Computed values

lead(II) telluride (110) surface (Fm-3m, no. 225), t_film = 9.0 Å by HSE -> calculated smallest direct gap 1.377 eV; vs expt.: bulk PbTe (rocksalt, Fm-3m): smallest direct gap 0.32 eV (300 K, direct)
Si3C2Ge (100) surface (Imm2, no. 44), t_film = 6.4 Å by r²SCAN -> calculated band gap 0.51 eV
In3AlP2Sb2 (R3m, no. 160), neutral missing Al atom, vs. pure elements, 32 atoms/cell by PET-OMat-S+D3(BJ) (machine-learned potential) -> formation energy 1.43 eV
Ba6GaBiO2 (P4/mmm, no. 123) by r²SCAN -> lattice constant a 5.449 Å, lattice constant c 10.90 Å, density 5.823 g/cm³, mean distance to the nearest neighbour 2.936 Å, mean distance from Ba to its 2 nearest neighbours 2.728 Å
TaSiC2 (11-20) surface (R3m, no. 160), t_film = 9.6 Å by rev-vdW-DF2 (remark: doubtful: it includes the strain energy of another functional's geometry) -> surface energy 2.11 J/m²
TaMoAs4 (P1, no. 1) by LAK -> density of states within about 0.4 eV of the Fermi level 0.393 states/eV per atom
Si3C (P-4m2, no. 115) by GGA-PBE (remark: doubtful: the cell and its end members may not have kept one structure) -> energy of mixing from C and Si in the Fd-3m structure 242.8 meV/atom
ZrSn2GeSi2N8 (Pm, no. 6) by MACE-MPA-0 (machine-learned potential) (remark: doubtful: the cell and its end members may not have kept one structure) -> energy of mixing from Sn3GeSi2N8 and Zr3GeSi2N8 in the Pm structure 15.43 meV/atom
SnGeSTe (Cm, no. 8) by WC -> electron effective mass 0.26 electron masses
Hf2Ge (I4/mcm), neutral Hf vacancy, 24-atom cell by GGA-PBE -> mean outward shift of the defect site's first shell of neighbours -0.005 Å, largest shift of a host atom 0.170 Å
aluminum antimonide (F-43m, no. 216) by GGA-PBE -> volume 30.3 Å³ per atom; vs expt.: volume 28.86 Å³/atom (diffraction)
LiSiNO (Pca21), (100) surface, 10.5 Å film by GGA-PBEsol (remark: doubtful: it includes the strain energy of another functional's geometry) -> surface energy 1.65 J/m²